DFT results

Compound, Space group, Method, Bulk modulus K [GPa], observed
tetragonal chromium monoboride, -, DFT-r2SCAN, 272, "CrB (Cmcm): bulk modulus 269 GPa (powder, X-ray diffraction under hydrostatic compression)"
BiMoO4, Cmcm, DFT-r2SCAN, 136, -
intermetallic Zr₂Ir, I4/mcm, DFT-r2SCAN, 140, -
As1 Cu3 Te4, I4̄2m, r2SCAN+rVV10, 60, -
Hf2Ta2Al3, P6/mmm, DFT-r2SCAN, 151, -
strontium hexagallate, P6₃mc, DFT-r2SCAN, 188, -
indium bismuth antimonide (In₂BiSb), I4̄2d, r2SCAN+rVV10, 42, -
sodium copper oxide (NaCuO), I4/mmm, DFT-r2SCAN, 52, -
Sr3P4, Fdd2, r2SCAN+rVV10, 48, -
intermetallic La₂FeGa₁₀, I4/mmm, DFT-r2SCAN, 78, -
RbK(OH)2, I4/m, r2SCAN+rVV10, 28, -
F1 N2 Ti2, I4/mmm, DFT-r2SCAN, 223, -
intermetallic FeCoBe₂, P4/mmm, DFT-r2SCAN, 168, -
potassium zinc oxide (K₂ZnO₂), Ibam, DFT-r2SCAN, 52, -
iron aluminum silicide (FeAl₂Si₂), C2/m, DFT-r2SCAN, 120, -
L21 Ru₂FeSn, -, DFT-r2SCAN, 219, -
cesium sodium cadmium sulfide (CsNaCdS₂), I4̄m2, DFT-r2SCAN, 24, -
LiTcO₄·3H₂O, P6₃mc, r2SCAN+rVV10, 29, -
niobium copper germanide (NbCuGe), P4/nmm, DFT-r2SCAN, 179, -
aluminum sulfide, Imm2, r2SCAN+rVV10, 40, -
Heusler Cu₂HfAl, Fm3̄m, DFT-r2SCAN, 149, -
B20 RuGe, P2₁3, DFT-r2SCAN, 187, -
calcium yttrium manganese oxide (Ca₂YMn₃O₉), Pnma, r2SCAN+U, 187, -
barium platinum hydride (Ba₂PtH₆), Cmce, DFT-r2SCAN, 39, -